Calculated properties

DFT-PBEsol run on dhcp Al finished: cell volume per atom = 16.3 Å^3/atom [expt.: Al (Fm-3m): volume 16.60 Å³/atom (diffraction)]
MACE-MPA-0 (machine-learned potential) run on wurtzite GaAs (space group #186) finished: formation energy per atom = -0.35 eV atom⁻¹ [expt.: GaAs (F-43m): formation enthalpy -71 kJ/mol (298 K)]
DFT-r2SCAN run on thallium bismuth telluride TlBiTe2 (space group #166) finished: calculated lowest direct band-gap energy E_dir = 0.656 eV
DFT-PBEsol run on aluminum sulfide Al2S3 (space group #146) finished: density = 2.384 g/cm³, ⟨dNN⟩ = 2.215 Å, a-axis lattice constant = 6.335 Å, c-axis length = 18.05 Å, d_avg (S site to first-shell neighbours) = 2.293 Å [expt.: Al2S3 (wurtzite): density 2550 kg/m³]
HSE06@PBE run on ordered Sn0.75Ge0.25O2 (space group #12), (001) in-plane biaxial strain of +3%, no out-of-plane cell relaxation finished: calculated energy band gap = 1.90 eV
GW (G0W0 from PBE) run on ordered Mg0.5Zn0.5Se (space group #156) finished: calculated lowest direct band-gap energy E_dir = 2.699 eV
PET-OMat-S (machine-learned potential) run on GdPt2AgZn2 (space group Imm2), +2.4% biaxial strain in the (001) plane finished: cell volume per atom = 18.0 Å^3/atom
DFT-PBE run on titanium niobium vanadium nitride TiNbV2N4 (space group #156), (0001)-plane biaxial strain: -1.5% finished: density of states within about 0.2 eV of the Fermi energy = 0.484 states/eV per atom, E_strain = 8.751 meV/atom, average of the two in-plane principal stresses (tension taken as positive) = -8.780 GPa